DFT results

ordered NiGe0.25Si0.75 (#6)
functional: PET-OMat-S (machine-learned potential)
remark: without LO-TO splitting
highest optical phonon frequency at Γ: 391 cm-1

t-ZrO2, +2% uniaxial deformation along [110], cell otherwise fixed
functional: GGA-PBEsol
remark: without LO-TO splitting
highest optical phonon frequency at Γ: 630 cm-1
experiment: unstrained ZrO2 (tetragonal, P42/nmc): highest zone-centre phonon = 648 cm⁻¹ (powder, Raman spectroscopy)

CaZrTa2O8 (C2)
functional: MACE-MPA-0 (machine-learned potential)
remark: without LO-TO splitting
highest optical phonon frequency at Γ: 791 cm-1

CuBiO2 (P3m1)
functional: GGA-PBE
remark: without LO-TO splitting
highest optical phonon frequency at Γ: 395 cm-1

MgGeSi2P4 (#82)
functional: PET-OMat-S (machine-learned potential)
remark: without LO-TO splitting
highest optical phonon frequency at Γ: 463 cm-1

LuLaO3 (#156)
functional: MACE-MPA-0 (machine-learned potential)
remark: without LO-TO splitting
highest optical phonon frequency at Γ: 504 cm-1

ordered Zr0.5Ti0.5TaSi2 (#25)
functional: PET-OMat-S (machine-learned potential)
remark: without LO-TO splitting
highest optical phonon frequency at Γ: 387 cm-1

W2TiTa (#47)
functional: GGA-PBEsol
remark: without LO-TO splitting
highest optical phonon frequency at Γ: 285 cm-1

ordered Mg0.5Zn0.5O (#156)
functional: GGA-PBE
remark: without LO-TO splitting
highest optical phonon frequency at Γ: 584 cm-1

WSnO5 (#107)
functional: MACE-MPA-0 (machine-learned potential)
remark: without LO-TO splitting
highest optical phonon frequency at Γ: 929 cm-1

Zn5HgS4Se2 (#8)
functional: Stillinger-Weber (force field)
remark: without LO-TO splitting
highest optical phonon frequency at Γ: 449 cm-1

AlGaMg3O6 (#160)
functional: MACE-MPA-0 (machine-learned potential)
remark: without LO-TO splitting
highest optical phonon frequency at Γ: 648 cm-1